Q: What does GGA-PBEsol give for HgSnBiSb (I2_12_12_1)?
A: The D(E) averaged from about 0.2 eV below to about 0.2 eV above E_F is 0.122 states/eV per atom.

Q: What does BEEF-vdW give for PtSeTe (C2/m)?
A: The calculated E_g is 0.00 eV.

Task: estimate the PET-OMAD-S (machine-learned potential) result for In4PSb3 (Amm2).
Answer: minimum optical phonon frequency ω_min at the Γ point (imaginary modes negative) 31.31 cm⁻¹, mean phonon thermal conductivity κ_ph at a temperature of 300 K 6.524 W m⁻¹ K⁻¹ and isotopically pure lattice thermal conductivity κ_pure at 300 K, averaged over x, y and z 6.548 W m⁻¹ K⁻¹

Q: What does HSE give for Sr2MnO2Cl2 (I4/mmm) (-1.6% uniaxial strain along [001])?
A: The calculated E_g is 1.50 eV.

Q: What does HSE give for TiS2 (Pbca)?
A: The calculated smallest direct gap is 1.192 eV.

Task: estimate the r²SCAN+rVV10 result for ZrCu4Ga (F-43m).
Answer: V/N 13.6 Å3/atom

Task: estimate the optB86b-vdW+U result for Cu4Zn2Sn2Se7S (P1) (at 1.5 GPa) (remark: doubtful: the gap is so narrow that the bands may be crossed or inverted).
Answer: calculated smallest direct gap 0.136 eV

Q: What does r²SCAN+D3(BJ) give for YTiBr6 (R3) (remark: doubtful: the run may have ended in a false, metastable or unconverged electronic or spin state)?
A: The D(E) averaged from about 0.4 eV below to about 0.4 eV above E_F is 0.361 states/eV per atom and the spin polarization ratio near the Fermi energy is 99.97 %.

Q: What does rVV10 give for Sn3Pt2S8Se2 (P3m1) (uniaxial strain ∥ [11-20]: -1.5%)?
A: The strain energy is 1.832 meV per atom and the stress along the uniaxial loading direction (positive for tension) is -1.760 GPa.

Task: estimate the r²SCAN-L result for HfMoPt4 (Pmmm).
Answer: V/N 16.2 Å3/atom

Q: What does HSE give for CaMg5La4 (P2/m)?
A: The E_f is 0.03 eV/atom.

Q: What does HISS give for LiTi2Ir3 (P4/mmm)?
A: The V/N is 13.7 Å3/atom.

Q: What does SevenNet-l3i5 (machine-learned potential) give for CoNiAgIr (Pmm2) (uniaxially strained by +1% along [010], zero transverse strain) (remark: without LO-TO splitting)?
A: The highest-frequency Γ mode without LO–TO splitting is 258 cm⁻¹.

Q: What does r²SCAN give for LiMgPtAs (F-43m)?
A: The minimum optical phonon frequency ω_min at the Γ point (imaginary modes negative) is 25.40 cm⁻¹.

Task: estimate the DFT-LDA result for SrCaTiPtO6 (I-4) (remark: doubtful: the cell and its end members may not have kept one structure).
Answer: Sr2TiPtO6–Ca2TiPtO6 mixing energy (I4/m endmembers as reference) 4.874 meV per atom

Task: estimate the GAM result for TiWIrAl3 (Amm2).
Answer: E_f -0.37 eV/atom

Q: What does r²SCAN+SOC give for Nb5Mo (Cmmm)?
A: The D(E) averaged from about 0.4 eV below to about 0.4 eV above E_F is 1.150 states/eV per atom.

Q: What does PET-OMat-S (machine-learned potential) give for SrMoO4 (I4_1/amd)?
A: The mean phonon thermal conductivity κ_ph at a temperature of 300 K is 2.689 W m⁻¹ K⁻¹, the phonon thermal conductivity κ_ph in the plane normal to c at 300 K is 2.268 W m⁻¹ K⁻¹, the c-axis phonon thermal conductivity κ_ph at T = 300 K is 3.531 W m⁻¹ K⁻¹ and the isotopically pure lattice thermal conductivity κ_pure at 300 K, averaged over x, y and z is 2.709 W m⁻¹ K⁻¹.
As measured, SrMoO4 (I41/a) has a thermal conductivity of 4.2 W/(m K) (in the basal plane, 300 K) and a thermal conductivity of 4.16 W/(m K) (along c, 295 K, quoted from Flournoy and Brixner 1965). As measured, SrMoO4 (tetragonal, I41/a) has a thermal conductivity of 4 W/(m K) (single crystal, along a, 300 K).

Q: What does HSE give for CsSr2O6I (R3)?
A: The calculated E_g is 4.23 eV.

Q: What does LC-ωPBE give for AgCuAl2Se4 (I-4) (remark: without LO-TO splitting)?
A: The highest-frequency Γ mode without LO–TO splitting is 393 cm⁻¹.

Q: What does MS-B86bl give for InAlBAs3 (Cm) (remark: doubtful: it includes the strain energy of another functional's geometry)?
A: The E_f is -0.13 eV/atom.

Task: estimate the HSE result for ZrPd2Hg (Fmmm).
Answer: D(E) averaged from about 0.4 eV below to about 0.4 eV above E_F 0.500 states/eV per atom and max. Γ phonon freq. (computed cell) 198.2 cm⁻¹

Q: What does r²SCAN give for ZrV2N3 (P4/nmm)?
A: The D(E) averaged from about 0.4 eV below to about 0.4 eV above E_F is 0.693 states/eV per atom.

Q: What does r²SCAN give for Y6Hg2AlIn3 (I4mm) (remark: without LO-TO splitting)?
A: The highest-frequency Γ mode without LO–TO splitting is 225 cm⁻¹.